Calculated properties

## manganese platinum selenide MnPtSe4 (C2/m, #12), at T = 600 K
r2SCAN+rVV10 results
lattice heat conductivity: 6.5 W/mK
monoisotopic lattice thermal conductivity: 6.6 W/mK
lattice thermal conductivity at a crystallite size of 100 nm: 4.8 W/mK
thermal diffusivity of the lattice: 3.4 mm²/s
C_V: 1.92 MJ/(m³ K)
heat-capacity-weighted anharmonic phonon linewidth as a percentage of frequency: 1.4

## ordered HfSe1.5S0.5 (P-3m1, #164), at T = 600 K
r2SCAN+rVV10 results
lattice heat conductivity: 3.6 W/mK
monoisotopic lattice thermal conductivity: 3.6 W/mK
lattice thermal conductivity at a crystallite size of 100 nm: 2.3 W/mK
thermal diffusivity of the lattice: 2.1 mm²/s
C_V: 1.66 MJ/(m³ K)
heat-capacity-weighted anharmonic phonon linewidth as a percentage of frequency: 6.3

## TlBiSe2 (R-3m), at 300 K
r2SCAN+rVV10 results
lattice thermal conductivity along the a axis: 1.2 W/mK
κ_L along b: 1.2 W/mK
lattice thermal conductivity along [001]: 0.93 W/mK
experimental value: thermal conductivity = 1.1 W/(m K) (300 K, less the electrons' part)

## Pb2CdO2Cl2 (C2/m, #12), at T = 300 K
r2SCAN+rVV10 results
lattice heat conductivity: 2.0 W/mK
monoisotopic lattice thermal conductivity: 2.0 W/mK
lattice thermal conductivity at a crystallite size of 100 nm: 1.5 W/mK
thermal diffusivity of the lattice: 1.1 mm²/s
C_V: 1.77 MJ/(m³ K)
heat-capacity-weighted anharmonic phonon linewidth as a percentage of frequency: 4.0

## platinum gallium chromium oxide Pt2GaCrO8 (Cmmm, #65), at T = 300 K
r2SCAN results
remark: metallic, and in good metals electrons carry most of the heat; the lattice part leaves out scattering by electrons, so may be too high
lattice heat conductivity: 34 W/mK
monoisotopic lattice thermal conductivity: 34 W/mK
lattice thermal conductivity at a crystallite size of 100 nm: 17 W/mK
thermal diffusivity of the lattice: 12 mm²/s
C_V: 2.89 MJ/(m³ K)
heat-capacity-weighted anharmonic phonon linewidth as a percentage of frequency: 0.81

## Sr3CaS4 (Cmmm), at 300 K
r2SCAN+rVV10 results
lattice thermal conductivity along the a axis: 8.6 W/mK
κ_L along b: 7.8 W/mK
lattice thermal conductivity along [001]: 10 W/mK

## strontium copper oxide Sr4Cu2O7 (P2_1/c, #14), at T = 600 K
r2SCAN results
lattice heat conductivity: 2.1 W/mK
monoisotopic lattice thermal conductivity: 2.1 W/mK
lattice thermal conductivity at a crystallite size of 100 nm: 1.8 W/mK
thermal diffusivity of the lattice: 0.74 mm²/s
C_V: 2.85 MJ/(m³ K)
heat-capacity-weighted anharmonic phonon linewidth as a percentage of frequency: 6.5

## Tl2B2Se7 (C2/c, #15), at T = 300 K
r2SCAN+rVV10 results
lattice heat conductivity: 0.59 W/mK
monoisotopic lattice thermal conductivity: 0.60 W/mK
lattice thermal conductivity at a crystallite size of 100 nm: 0.49 W/mK
thermal diffusivity of the lattice: 0.41 mm²/s
C_V: 1.43 MJ/(m³ K)
heat-capacity-weighted anharmonic phonon linewidth as a percentage of frequency: 3.2